ordered Hf0.5Zr0.5N (001) surface (Pmmn, No. 59), 16.5-Å-thick slab by DFT (PBE) -> mean nearest-neighbor separation 2.259 angstrom, separation of the film's two opposite outermost atomic planes 15.15 angstrom, minimum interatomic distance 2.211 angstrom
Ru3Sb (Pm-3m), neutral Ru-on-Sb antisite, 32-atom cell by r2SCAN meta-GGA -> N(E) within ~0.4 eV of E_F 1.317 states/eV per atom
GeSb2Te4 (R3m) by rev-vdW-DF2 -> computed VBM–CBM gap 0.24 eV
ordered Ba0.5Sr0.5TiO3 (Cm, No. 8) by DFT (PBEsol) -> a 5.581 angstrom, unit-cell parameter b 5.573 angstrom, cell parameter along the c axis 7.874 angstrom
Al3As2Sb (Imm2, No. 44), point defect Sb_As⁰, relative to the pure elements, supercell of 30 atoms by MACE-MPA-0 (machine-learned potential) -> E_form 0.77 eV
NiAs-type MoN (P63/mmc) by PET-MAD-S 1.6 (machine-learned potential) -> enthalpy of formation -0.29 eV atom⁻¹; vs measured: MoN (phase not stated): formation enthalpy -70 kJ/mol
NaLi7B4O10 (P1) by DFT (PBE) (remark: doubtful: the cell and its end members may not have kept one structure) -> ΔH_mix relative to Na4B2O5 (C2/c) and Li4B2O5 (C2/c) 7.417 meV atom⁻¹
β-tin Si (I41/amd), neutral H interstitial, 32-atom cell, from the pure elements by DFT (PBEsol) -> E_form 0.71 eV
Sr2HfTiO6 (P4/mmm) by DFT (PBEsol) -> enthalpy of formation -3.29 eV atom⁻¹
tetragonal tungsten disilicide (I4/mmm, No. 139), point defect V_Si⁰, cell size N_atoms = 27 by DFT (PBEsol) -> N(E) within ~0.4 eV of E_F 0.331 states/eV per atom
2H-lead iodide, two-dimensional (2D) nanosheet, 2 monolayers by HSE06@PBE -> electron affinity 3.60 eV
InGa2Al3As6 (Pm, No. 6), point defect Cu_i⁰, relative to the pure elements, supercell of 24 atoms by DFT (PBEsol) (remark: doubtful) -> E_form 1.60 eV
Al2AsBi (11-20) surface (R3m, No. 160), 4.3-Å-thick slab by DFT (PBE) -> IP 5.08 eV
ordered Sn0.5Ge0.5 (10-10) surface (P63mc, No. 186), 11.2 Å thick hydrogen-passivated film by r2SCAN meta-GGA -> E_surf with the bulk solid and H2 molecules as reference states 0.377 J m⁻²
ordered Cd0.5Zn0.5PS3 (C2, No. 5), point defect S_i⁰, relative to the pure elements, supercell of 30 atoms by PBE+D3 (remark: doubtful: it includes the strain energy of another functional's geometry) -> E_form 1.86 eV
ordered Sc0.25Ga0.5Al0.25N (P3m1, No. 156), point defect Al_Ga⁰ (site 1 of 2), cell size N_atoms = 32 by DFT (PBE) -> average outward breathing displacement of the defect's nearest neighbours -0.052 angstrom, maximum host-atom displacement Δr_max 0.054 angstrom
ordered KAl0.5In0.5Te2 (I-42m, No. 121) by DFT (PBEsol) -> enthalpy of formation -0.71 eV atom⁻¹
delafossite PdCoO2 (R-3m), (11-20) surface, 7.0 Å film by DFT-LDA -> mean nearest-neighbor separation 1.862 angstrom, separation of the film's two opposite outermost atomic planes 5.523 angstrom, minimum interatomic distance 1.808 angstrom
ScCuTe2 (11-20) surface (P3m1, No. 156), 8.5-Å-thick slab by RPBE -> IP 4.73 eV
GaAl5 (C2/m), (100) surface, 12.0 Å film by DFT (PBEsol) -> electron work function 4.25 eV
HfSTe, sheet by DFT (PBEsol) -> computed VBM–CBM gap 0.00 eV
niobium nitride, (11-20) surface slab, t ≈ 9 Å, outermost Nb atoms replaced with Ta by DFT (PBE) -> N(E) within ~0.2 eV of E_F 0.570 states/eV per atom
InGa2P3 (P3m1, No. 156), point defect Ga_i⁰, relative to the pure elements, supercell of 24 atoms by DFT-LDA (remark: doubtful: it includes the strain energy of another functional's geometry) -> E_form 2.68 eV
CdZn2O3 (P3m1, No. 156), point defect Ga_Zn (site 1 of 2), substituted fraction x = 1/8 by DFT (PBE) -> a 3.360 angstrom, cell parameter along the c axis 8.488 angstrom, mean distance between the dopant and its 4 nearest neighbours 1.919 angstrom, ΔV_atom/V_atom 0.033 %
ordered InP0.4As0.4Sb0.2 (100) surface (Imm2, No. 44), 4.4-Å-thick slab by PBE+D3(BJ) -> surface formation energy 0.56 J m⁻²
WSeS (P-3m1), sheet, 5 layers by LAK (remark: doubtful) -> IP 4.54 eV
ordered Cd0.5Zn0.5S (11-20) surface (P3m1, No. 156), 7.9-Å-thick slab by DFT-LDA -> electron affinity 4.37 eV
monoclinic indium monoselenide, two-dimensional (2D) nanosheet, 2 monolayers by r²SCAN+D4 -> electron affinity 3.80 eV; vs measured: InSe (layered, R3m): electron affinity 4.45 eV (few layers)
Bi2Sb2SeTe5, neutral Te-on-Bi antisite (next to 1 Se and 5 Te) in a sheet, 20-atom cell, from the pure elements by r2SCAN meta-GGA (remark: doubtful: it includes the strain energy of another functional's geometry) -> E_form 1.35 eV
MgSnBi2 (11-20) surface (R3m, No. 160), 4.8-Å-thick slab by DFT (PBE) -> electron affinity 4.04 eV
ordered Sn0.25Ge0.75 (P63mc, No. 186) by PBEsol+D3(BJ) -> N(E) within ~0.4 eV of E_F 0.098 states/eV per atom
hafnium nitride (P63/mmc, No. 194) by SCAN -> N(E) within ~0.4 eV of E_F 0.220 states/eV per atom